Simulation summary

tetragonal AgCuIn (space group I4/mmm) by HSE06 → calculated band gap 0.00 eV
monoclinic PdTeI2 (space group P21/m), shear strain of +0.75% between the [100] and [010] directions by LDA (remark: doubtful: this method may have relaxed the cell to another structure than the given one) → calculated band gap 0.00 eV
trigonal Ti3Pt2NiSi3 (space group P3m1) by TASK → calculated band gap 1.10 eV
Hf2ZrVN4 (space group Pmmm), at 12 GPa by HSE06 → calculated band gap 0.00 eV
rhombohedral Li2TeI6 (space group R-3) by HSE06+D3 → calculated band gap 2.71 eV
Pb3Hg2S3Te2 (space group I-4m2) by HSE06 → calculated band gap 1.37 eV
hexagonal CaAuBi (space group P63/mmc), lattice fixed to that of CaAgBi by PBEsol → calculated band gap 0.00 eV
tetragonal Mg2Hf2Ti (space group I4/mmm) by v2-sregTM → calculated band gap 0.00 eV
trigonal Sn5SSe5Te4 (space group P3m1) by HSE06+D3(BJ) → calculated band gap 0.00 eV
trigonal Pt5S3Se6Te (space group P3m1), +2.25% biaxial strain parallel to (0001), zero out-of-plane strain by HSE06+D3(BJ) → calculated band gap 0.00 eV
MnNi5Ga4 (space group P4/mmm) by HSEsol → calculated band gap 0.00 eV
C12H12N2Te2 (space group P-1), +1.5% uniaxial strain along [001] by r2SCAN+rVV10 → calculated band gap 1.54 eV
monoclinic Pt2PdNi4 (space group C2/m), spin-paired calculation by r2SCAN → calculated band gap 0.00 eV
β-gallium monosulfide, shear strain of +4.5% between the [11-20] and [1-100] directions by HSE06+D3 → calculated band gap 2.35 eV; vs experiment: unstrained GaS (P63/mmc): band gap = 2.5 eV
orthorhombic Be2HgZnSeTe3 (space group Pmm2) by TASK → calculated band gap 1.76 eV
InAsS (space group C2/m) by HSE06+D3(BJ) → calculated band gap 1.64 eV
rhombohedral In7P2As3Sb2 (space group R3m) by PBEsol → calculated band gap 0.00 eV
AuPd2CuSn2 (space group P3m1), +0.5% uniaxial strain along [1-100] by HSE12 → calculated band gap 0.00 eV
orthorhombic Ru3NiAl4 (space group Cmmm) by PBEsol+DMFT → calculated band gap 0.00 eV
monoclinic ZrSn2S4Se2 (space group C2/m), +3% biaxial strain parallel to (001), zero out-of-plane strain by r2SCAN0 → calculated band gap 1.97 eV
trigonal Hf2TiW3C2 (space group P3m1) by PBEsol+DMFT → calculated band gap 0.00 eV
MnP-type zirconium monotelluride (space group Pnma), under 3 GPa by HSE06 → calculated band gap 0.00 eV
tetragonal CaInAlSe4 (space group I-4), (100) biaxial strain, ε = -2% by OFR2 → calculated band gap 2.61 eV
8H-carborundum by TM → calculated band gap 1.70 eV; vs experiment: band gap = 2.86 eV (8H, indirect, exciton gap)
orthorhombic cadmium diphosphide (space group Pna21), (100) biaxial strain, ε = +1% by LDA → calculated band gap 1.31 eV; vs experiment: unstrained CdP2 (P43212): band gap = 2.02 eV (single crystal, 293 K)
Fe2InTaO6 (space group R3) by PBEsol → calculated band gap 0.00 eV
trigonal Hg2ZnSeTe2 (space group P3m1), under 2 GPa by HSE06 → calculated band gap 0.21 eV
trigonal ZrSn3Se8 (space group P-3m1) by v2-sregTM → calculated band gap 0.32 eV
tetragonal In5Sn3 (space group P4/mmm) by HSE06 (remark: doubtful: it relaxed to a cell whose proportions differ from the given one's by over 8%) → calculated band gap 0.00 eV
hexagonal cadmium monoxide (space group P63mc) by HSE06 → calculated band gap 1.04 eV; vs experiment: CdO (Fm-3m): optical gap = 2.2 eV
orthorhombic Cs2YbBrCl3 (space group Cmme) by DD-RSH-CAM (remark: 4f levels left out) → calculated band gap 7.79 eV
rhombohedral ordered GaAs0.8Sb0.2 (space group R-3m) by PBEsol → calculated band gap 0.00 eV